Computed values

Compound, Space group, System, Method, Remark, Result, expt.
LaZnPS, R-3m, -, MACE-MPA-0 (machine-learned potential), -, volume 23 Å³/atom, -
strontium zinc aluminum silicide Sr4Zn2AlSi5, P-6m2, -, r²SCAN+SOC, -, density of states within about 0.4 eV of the Fermi level 0.354 states/eV per atom, -
β-MoNi4(100), -, thickness t = 11.3 Å, hybrid DFT (HSE06), -, computed band gap 0.0 eV, "bulk MoNi4 (I4/m): band gap = 0 eV (metallic, no gap)"
WAl5 intermetallic, P6_322, "Co_W defect, 12.5% Co-doped", hybrid DFT (HSE06), -, density of states within about 0.4 eV of the Fermi level 0.182 states/eV per atom, -
Y3CuZn2 intermetallic, P4/mmm, -, r²SCAN+SOC, -, density of states within about 0.2 eV of the Fermi level 0.756 states/eV per atom, -
yttrium scandium indium nitride YSc4In3N8, P2/m, "Lu_Sc defect (site 2 of 2), 1 out of 12", hybrid DFT (HSE06), -, substitution energy 0.4 eV, -
scandium palladium phosphide ScPdP, P31m, -, r²SCAN+SOC, "doubtful: the average over energy may be far from the value at the Fermi level itself, and can even change the other way", density of states within about 0.4 eV of the Fermi level 0.206 states/eV per atom, -
NbAl8 intermetallic, R3m, widely separated impurity pair, vdW-DF3-opt1, doubtful: it includes the strain energy of another functional's geometry, interaction energy of the pair (negative for attraction) 0.286 eV, -